Simulation summary

Crystal; Space group; Theory; Result; experimental value
Ga₄Se₇Sn; #7; MS2; formation enthalpy -0.58 eV per atom; -
BNaO₈Si₃; #2; DFT-PBE; "lattice parameter along the a axis 6.891 angstrom; lattice parameter b 7.296 angstrom; unit-cell parameter c 7.540 angstrom; α 114.87 degrees; β 100.93 degrees; interaxial angle gamma 106.82 degrees"; a = 7.839, b = 12.373, c = 6.807 Å (triclinic feldspar, B ordered in T1o, single crystal, 300 K, C-1 setting, single-crystal X-ray diffraction, on the paper's own axes)
GdPt; #62; DFT (r2SCAN); "lattice parameter along the a axis 7.170 angstrom; lattice parameter b 4.497 angstrom; unit-cell parameter c 5.604 angstrom"; a = 7.164, b = 4.458, c = 5.574 Å (diffraction, on the paper's own axes)
dolerophanite (Cu₂O₅S); -; PBE+D3; spin moment per Cu atom 0.51 Bohr magnetons; ordered moment = 0.86 μB (monoclinic dolerophanite, for Cu, 1.5 K, neutron powder diffraction)